DFT results

r²SCAN run on HfGeZr2O8 (space group P1), 2 + 2 superlattice (remark: doubtful) finished: hole mass (harmonic mean over directions) = 2.574 m_e
PET-OMat-S (machine-learned potential) run on Cd3SSeTe (space group Cm) finished: formation energy = -0.56 eV per atom
SCAN run on indium gallium telluride (InGaTe2), ultrathin sheet (remark: doubtful) finished: electron affinity = 4.02 eV
GGA-PBEsol run on HfSnGeSiO8 (space group P2), 2 + 2 superlattice finished: formation energy = -2.46 eV per atom
r²SCAN run on WC-type NbN finished: volume = 10.9 Å³ per atom [measured: volume 10.44 Å³/atom (diffraction)]
rev-vdW-DF2 run on MoTe2, sheet, two layers, turned 180°, Te over a hollow finished: binding energy of the two layers = 0.289 J/m²
GGA-PBEsol run on TiVMo2N4 (space group P-6m2), 2 + 2 superlattice finished: density of states within about 0.4 eV of the Fermi level = 0.377 states/eV per atom
GGA-PBE run on CdZnSSe (space group R3m) finished: hole mass (harmonic mean over directions) = 0.249 m_e